[DFT-PBE] La4Co2InGe4 (C2/m): a = 16.23 Å, lattice parameter b = 4.393 Å, unit cell dimension c = 7.397 Å, angle between the a and c axes of the conventional cell = 107.3 °
[DFT-r2SCAN] TlF, nanosheet: a = 5.209 Å, lattice parameter b = 5.209 Å, mean nearest-neighbour distance = 2.427 Å, thickness d from the bottommost to the topmost atom = 3.185 Å
[DFT-r2SCAN] ZrTi2TaSi8 (Pmm2): a = 3.572 Å, lattice parameter b = 3.601 Å, unit cell dimension c = 13.96 Å, ρ_calc = 5.480 g cm⁻³, mean nearest-neighbour distance = 2.517 Å
[DFT-PBEsol] Cs2Pb2Cl3Br3 (P-4m2), 4 GPa: a = 5.481 Å, unit cell dimension c = 11.11 Å, ρ_calc = 5.108 g cm⁻³, mean nearest-neighbour distance = 2.932 Å, minimum distance from Cl to its nearest neighbors = 2.693 Å, longest Cl–X distance (X = first-shell neighbor) = 2.755 Å
[PBE+D3(BJ)] As (Cmce): a = 3.744 Å, lattice parameter b = 10.82 Å, unit cell dimension c = 4.294 Å, ρ_calc = 5.723 g cm⁻³, mean nearest-neighbour distance = 2.484 Å; vs measured: a = 3.65, b = 11, c = 4.47 Å (diffraction, on the paper's own axes), density 5.577 g/cm³ (arsenolamprite, calculated from X-ray cell)
[rev-vdW-DF2] InBNAs (P3m1), 1 GPa: a = 2.963 Å, unit cell dimension c = 15.37 Å, ρ_calc = 6.097 g cm⁻³, mean nearest-neighbour distance = 2.112 Å, minimum distance from As to its nearest neighbors = 1.993 Å, longest As–X distance (X = first-shell neighbor) = 2.072 Å
[DFT-PBE] TaNbV2O10 (Pm), -0.5% biaxial strain in the (100) plane: a = 5.511 Å, lattice parameter b = 3.435 Å, unit cell dimension c = 11.81 Å, ρ_calc = 3.979 g cm⁻³, mean nearest-neighbour distance = 1.787 Å, minimum distance from V to its nearest neighbors = 1.640 Å
[rev-vdW-DF2] WMoSe3Te (P3m1), uniaxial strain ε = -0.75% along [11-20]: a = 3.358 Å, unit cell dimension c = 13.31 Å, ρ_calc = 8.267 g cm⁻³, mean nearest-neighbour distance = 2.575 Å, minimum distance from Te to its nearest neighbors = 2.717 Å, longest Te–X distance (X = first-shell neighbor) = 2.722 Å
[DFT-PBE] MnZrO3 (R3c): a = 5.405 Å, unit cell dimension c = 14.60 Å, ρ_calc = 5.239 g cm⁻³, mean nearest-neighbour distance = 2.070 Å, minimum distance from Zr to its nearest neighbors = 2.064 Å, longest Zr–X distance (X = first-shell neighbor) = 2.194 Å
[DFT-PBE] Ga (I-43d): a = 6.102 Å, ρ_calc = 6.115 g cm⁻³, mean nearest-neighbour distance = 2.854 Å, minimum distance from Ga to its nearest neighbors = 2.854 Å, longest Ga–X distance (X = first-shell neighbor) = 2.854 Å; vs measured: Ga (Cmce): density 5.9 g/cm³ (298 K, rounded value)
[DFT-r2SCAN] InGa3Sb4 (P-4m2), ordered variant in P-4m2: a = 4.407 Å, unit cell dimension c = 12.51 Å, ρ_calc = 5.541 g cm⁻³, mean nearest-neighbour distance = 2.686 Å
[DFT-PBE] cubic GeTiO3: a = 3.882 Å, ρ_calc = 4.781 g cm⁻³, mean nearest-neighbour distance = 2.102 Å
[PBE+D3(BJ)] 1T-SnSSe: a = 3.754 Å, unit cell dimension c = 5.910 Å, ρ_calc = 5.290 g cm⁻³, mean nearest-neighbour distance = 2.643 Å, minimum distance from Se to its nearest neighbors = 2.700 Å, longest Se–X distance (X = first-shell neighbor) = 2.700 Å
[PBE+D3(BJ)] NbMoS4 (Pmma), 2 GPa: a = 11.62 Å, lattice parameter b = 3.213 Å, unit cell dimension c = 5.568 Å, ρ_calc = 5.065 g cm⁻³, mean nearest-neighbour distance = 2.411 Å, average nearest-neighbor distance at the 6-coordinate Nb site = 2.440 Å
[DFT-PBE] BaBe3O4 (P-62c): a = 4.683 Å, unit cell dimension c = 9.274 Å, ρ_calc = 4.306 g cm⁻³, mean nearest-neighbour distance = 1.740 Å
[DFT-PBE] Y2ScInN4 (R3m): a = 3.387 Å, unit cell dimension c = 32.60 Å, ρ_calc = 6.054 g cm⁻³, mean nearest-neighbour distance = 2.359 Å, minimum distance from In to its nearest neighbors = 2.366 Å, longest In–X distance (X = first-shell neighbor) = 2.397 Å
[DFT-PBEsol] HfTi2N3 (C2/m), +3% (001) biaxial strain: a = 13.70 Å, lattice parameter b = 3.149 Å, unit cell dimension c = 5.999 Å, ρ_calc = 8.357 g cm⁻³, mean nearest-neighbour distance = 2.137 Å, minimum distance from Ti to its nearest neighbors = 2.081 Å
[PBE+U] Ag4FeF7 (F-43m): a = 9.671 Å
[DFT-PBE] Sr2NbTiO6 (P4/mmm): a = 4.005 Å, unit cell dimension c = 8.016 Å, ρ_calc = 5.322 g cm⁻³, mean nearest-neighbour distance = 2.148 Å
[DFT-PBEsol] Hf3TiC4 (Pmmm), -1% (001) biaxial strain: a = 3.178 Å, lattice parameter b = 4.496 Å, unit cell dimension c = 6.448 Å, ρ_calc = 11.38 g cm⁻³, mean nearest-neighbour distance = 2.238 Å, minimum distance from C to its nearest neighbors = 2.224 Å
[DFT-PBE] Cd4Zn2S3Se3 (P3m1), +0.75% (0001) biaxial strain: a = 4.199 Å, unit cell dimension c = 20.52 Å, ρ_calc = 4.842 g cm⁻³, mean nearest-neighbour distance = 2.529 Å, minimum distance from S to its nearest neighbors = 2.358 Å, longest S–X distance (X = first-shell neighbor) = 2.573 Å
[r²SCAN+D3(BJ)] AlB3As4 (Imm2), 4.5 GPa: a = 3.465 Å, lattice parameter b = 24.19 Å, unit cell dimension c = 5.757 Å, ρ_calc = 4.944 g cm⁻³, mean nearest-neighbour distance = 2.060 Å, minimum distance from As to its nearest neighbors = 1.892 Å
[rev-vdW-DF2] AlB2N3 (Cmcm): a = 2.669 Å, lattice parameter b = 14.45 Å, unit cell dimension c = 5.852 Å, ρ_calc = 2.668 g cm⁻³, mean nearest-neighbour distance = 1.507 Å
[DFT-PBEsol] ScInO3 (R3c), -1% (0001) biaxial strain: a = 5.347 Å, unit cell dimension c = 14.56 Å, ρ_calc = 5.742 g cm⁻³, mean nearest-neighbour distance = 2.059 Å, minimum distance from O to its nearest neighbors = 2.044 Å, longest O–X distance (X = first-shell neighbor) = 2.263 Å
[PBE+U] SrCa3Mn4O12 (Pm): a = 5.371 Å, lattice parameter b = 7.612 Å, unit cell dimension c = 5.412 Å, angle between the a and c axes of the conventional cell = 90.10 °
[DFT-PBE] ZrTiSi2 (Pmmn): a = 3.698 Å, lattice parameter b = 7.516 Å, unit cell dimension c = 4.808 Å, ρ_calc = 4.853 g cm⁻³, mean nearest-neighbour distance = 2.626 Å
[DFT-PBE] w-BN (P6_3mc), uniaxial strain ε = -2.4% along [11-20]: a = 2.545 Å, unit cell dimension c = 4.229 Å, ρ_calc = 3.522 g cm⁻³, mean nearest-neighbour distance = 1.546 Å, minimum distance from N to its nearest neighbors = 1.546 Å, longest N–X distance (X = first-shell neighbor) = 1.583 Å; vs measured: unstrained BN (w-BN, wurtzite-like, P63mc): density 3.49 g/cm³; unstrained BN (wurtzite, P63mc): a = 2.55 Å (300 K)
[DFT-PBE] GaAl4As5 (R3m), +3.6% (0001) biaxial strain: a = 4.204 Å, unit cell dimension c = 48.84 Å, ρ_calc = 3.681 g cm⁻³, mean nearest-neighbour distance = 2.487 Å, minimum distance from As to its nearest neighbors = 2.481 Å, longest As–X distance (X = first-shell neighbor) = 2.552 Å
[DFT-PBEsol] Sn5C4Ge (R3m), 5 GPa: a = 3.571 Å, unit cell dimension c = 46.55 Å, ρ_calc = 6.923 g cm⁻³, mean nearest-neighbour distance = 2.202 Å, minimum distance from Sn to its nearest neighbors = 2.155 Å, longest Sn–X distance (X = first-shell neighbor) = 2.177 Å
[DFT-PBEsol] TiNbCu3 (I4mm), +1% (001) biaxial strain: a = 3.105 Å, unit cell dimension c = 14.25 Å, ρ_calc = 8.010 g cm⁻³, mean nearest-neighbour distance = 2.563 Å, minimum distance from Cu to its nearest neighbors = 2.509 Å, longest Cu–X distance (X = first-shell neighbor) = 3.178 Å
[DFT-PBE] In2PSb (R3m): a = 4.445 Å, unit cell dimension c = 21.89 Å, ρ_calc = 5.086 g cm⁻³, mean nearest-neighbour distance = 2.656 Å, minimum distance from P to its nearest neighbors = 2.578 Å, longest P–X distance (X = first-shell neighbor) = 2.675 Å
[PBE+D3(BJ)] VPtTe4 (P2/m), +1.5% biaxial strain in the (100) plane: a = 5.522 Å, lattice parameter b = 3.892 Å, unit cell dimension c = 6.940 Å, ρ_calc = 8.424 g cm⁻³, mean nearest-neighbour distance = 2.701 Å, minimum distance from Te to its nearest neighbors = 2.683 Å